[optB88-vdW] LaPo (Fm-3m): formation energy = -1.3 eV/atom
[DFT (LDA)] wurtzite CdO (P6₃mc, hexagonal), wurtzite input cell: volume = 15 Å³/atom; vs expt.: CdO (Fm-3m): volume 12.94 Å³/atom (diffraction)
[DFT (PBEsol)] tetragonal PdTa (P4/nmm, tetragonal), +1.5% (001) biaxial strain: density of states within about 0.2 eV of the Fermi level = 0.558 states/eV per atom, mean Fermi velocity = 4.381 10⁵ m/s, energy relative to the unstrained cell = 6.971 meV/atom, mean in-plane stress, positive in tension = 4.748 GPa
[PET-OMat-S (machine-learned potential)] orthorhombic Fe₃Pd₄Pt (Pmmm, orthorhombic): shear modulus (Hill average) = 68.61 GPa, Young's modulus (Hill average) = 177.4 GPa, Poisson's ratio (Hill average) = 0.292, longitudinal speed of sound in a polycrystal = 4.519 km/s, transverse speed of sound in a polycrystal = 2.447 km/s, elastic Debye temperature = 335.1 K